Computed values

Compound	Symmetry	Case	Theory	Remark	Result	expt.
CaCdSe2 (calcium cadmium selenide)	R-3m	-	hybrid DFT (HSE06)	-	theoretical smallest direct gap 2.616 eV	-
HgZn3Se3Te	P3m1	-	PET-OMat-S (machine-learned potential)	-	volume 26.7 Å³/atom	-
intermetallic HfTi2	P6/mmm	-	DFT (LDA)	-	resistivity times mean free path, ρλ (in the basal plane) 11.12 10⁻¹⁶ Ω m²; resistivity times mean free path, ρλ (along c) 16.09 10⁻¹⁶ Ω m²	-
SrTaNO2	P4mm	-	DFT (PBEsol)	doubtful	mean electronic relative permittivity 6.085; long-wavelength refractive index (mean over directions) 2.467	-
Ba2LaZrO6 (barium lanthanum zirconium oxide)	C2/m	under uniaxial strain of -0.8% in the [010] direction	v2-sregTM	-	density of states within about 0.2 eV of the Fermi level 1.088 states/eV per atom	-
Au4In7Pd	P-43m	-	DFT (r2SCAN)	-	density of states within about 0.4 eV of the Fermi level 0.394 states/eV per atom	-
WRu3	P63/mmc	on the lattice of TaRu3	LDA (VWN)	-	density of states within about 0.2 eV of the Fermi level 1.062 states/eV per atom	-
BaMgW2O8 (barium magnesium tungsten oxide)	I-4m2	-	r²SCAN+rVV10	-	mean electron effective mass 0.90 m_e	-
alpha-GeTe	R3m	-	mBEEF	-	volume 26.3 Å³/atom	GeTe (Fm-3m): volume 27.16 Å³/atom (diffraction)
Ca2NH	P-3m1	-	PET-MAD-S 1.6 (machine-learned potential)	-	volume 16.2 Å³/atom	Ca2NH (Fd-3m): volume 16.28 Å³/atom (293 K, diffraction)
AgLiHgSiTe4	I-4	-	DFT (PBEsol)	-	hole mass (harmonic mean over directions) 0.214 m_e; shear modulus (Hill average) 12.67 GPa; Young's modulus (Hill average) 34.09 GPa; elastic constant C11 49.32 GPa; elastic constant C12 32.33 GPa	-
ZnCrF6 (zinc chromium fluoride)	R-3	under uniaxial strain of +2.4% in the [0001] direction	hybrid DFT (HSE06)	-	volume 12.9 Å³/atom	-